DFT results

When orthorhombic cesium telluride (Cs2Te2) (space group No. 55) is calculated with r2SCAN+rVV10, the bulk modulus K is 16 GPa. When monoclinic W2O5(SO4) (space group No. 14) is calculated with HSE06+D3, the average volume per atom is 12.6 Å3/atom. When rhombohedral intermetallic Cs2Pt2In (space group No. 166) is calculated with r2SCAN+rVV10, the magnetic moment is 0.00 Bohr magnetons per atom. When Cu3VTe3Se (space group R3m) is calculated with HSE06 hybrid DFT, the computed direct gap Eg^dir is 1.47 eV and the computed band-gap energy (incl. SOC) is 1.04 eV. When TiSn3O8 (space group P2) is calculated with r2SCAN+rVV10, the volumetric mass density is 6.47 g/cm^3, the energy relative to the most stable decomposition products is 25 meV atom⁻¹ and the atomisation energy per atom is 5.46 eV atom⁻¹. When tetragonal KTaSi2O7 (space group No. 100) is calculated with r2SCAN meta-GGA, the bulk modulus K is 122 GPa. When orthorhombic ordered Mg0.5Cd0.25Zn0.25S (space group No. 31) is calculated with HSE06 hybrid DFT, the computed Eg is 3.55 eV. When BaLaZnTaO6 (space group Pc) is calculated with HSE06 hybrid DFT, the computed Eg is 5.58 eV. We ran HSEsol on Al31Bi2Sb15As16 (space group P1) and found that its enthalpy of formation is -0.38 eV atom⁻¹. When cubic zinc gallium tin arsenide (ZnGa6SnAs8) (space group No. 216) is calculated with HSE06 hybrid DFT, the computed Eg is 0.72 eV. When Ca3WO6 (space group R-3) is calculated with G₀W₀@r2SCAN, the computed QP gap at the G0W0 level is 5.58 eV. Experiment gives Ca3WO6 (P21/c) a band gap of 3.6 eV (powder, diffuse reflectance). We ran r2SCAN meta-GGA on Ca15Ge9O32 (space group P1) and found that its enthalpy of formation is -2.70 eV atom⁻¹.